First-principles data

PBE+D4 run on tetragonal ZnIn2Se4 (zinc indium selenide) (I-4) finished: volume = 26.9 Å³ per atom; vs experimental value: volume 26.60 Å³/atom (diffraction)